| Formula | Space group | Case | measured | Theory | Remark | Result |
|---|---|---|---|---|---|---|
| magnesium ferrite | #141 | +2.4% biaxial strain parallel to (100) | unstrained MgFe2O4 (P4122): volume = 9.98 Å³/atom (diffraction) | DFT (PBEsol) | - | volume 11 Å^3/atom |
| Pb₂TiMoO₆ | #87 | - | - | DFT-LDA | - | calculated energy gap 0.0 eV |
| SnGeN2 | Ima2 | +1% biaxial strain in the (001) plane | - | PBE+D3 | doubtful: the differences between the cells may be largely numerical noise or rounding | conduction-band effective mass 0.27 m_0 |
| Cu₆GaSn | #25 | - | - | PBEsol+D3(BJ) | doubtful: it includes the strain energy of another functional's geometry | heat of formation -0.1 eV/atom |
| ordered Mg₀.₅Zn₀.₅O | #156 | - | Mg0.5Zn0.5O (alloy, P63mc): band gap = 4.5 eV (film) | HSE06 hybrid DFT | - | calculated energy gap 3.1 eV |
| CaCdCl₄ | - | two-dimensional structure | - | DFT (PBEsol) | - | ionization potential (IP) 8.0 eV |
| perovskite-type Sc₃InB | - | at a pressure of 6 GPa | - | DFT-LDA | - | calculated energy gap 0.0 eV |
| MgCrB₃O₇ | #67 | - | - | PBE+U | - | volume 9 Å^3/atom |
| Pb₂HfTiO₆ | #25 | under uniaxial strain of +2% in the [010] direction | - | DFT (PBEsol) | - | longest Ti bond length in the first coordination shell 2.026 Å; mean transverse normal strain -0.602 % |
| InScAlN₃ | #156 | - | - | PET-MAD-S 1.6 (machine-learned potential) | without LO-TO splitting | maximum zone-center phonon frequency (no LO-TO splitting) 714 cm^-1 |
| nickel monoxide | #129 | - | NiO (Fm-3m): formation enthalpy = -239.7 kJ/mol (298 K, Kubaschewski thermochemical tables) | DFT-LDA | doubtful: it includes the strain energy of another functional's geometry | heat of formation -0.7 eV/atom |
| ordered In₀.₅Al₀.₅P | #115 | under uniaxial strain of +0.5% in the [110] direction | - | GFN1-xTB (tight binding) | - | volume 24 Å^3/atom |
| rock-salt lanthanum monotelluride | - | - | formation enthalpy = -279.2 kJ/mol (298 K, Knudsen effusion mass spectrometry) | DFT (PBEsol) | - | heat of formation -1.6 eV/atom |
| YSc₃InN₅ | #160 | +1.2% biaxial strain parallel to (0001) | - | DFT (PBEsol) | - | unit-cell edge length a 3.297 Å; c-axis lattice parameter 39.16 Å; density ρ 5.521 g cm⁻³; mean nearest-neighbour distance 2.290 Å; d_min(N–first shell) 2.248 Å; longest N bond length in the first coordination shell 2.370 Å |
| Hg₂AsF | #160 | - | - | DFT-LDA | - | heat of formation -0.5 eV/atom |
| TiNiAl₂ | #139 | under uniaxial strain of +4.5% in the [001] direction | - | DFT (PBE) | - | unit-cell edge length a 4.232 Å; c-axis lattice parameter 6.364 Å; density ρ 4.677 g cm⁻³; mean nearest-neighbour distance 2.647 Å; d_min(Ti–first shell) 2.647 Å; longest Ti bond length in the first coordination shell 2.647 Å |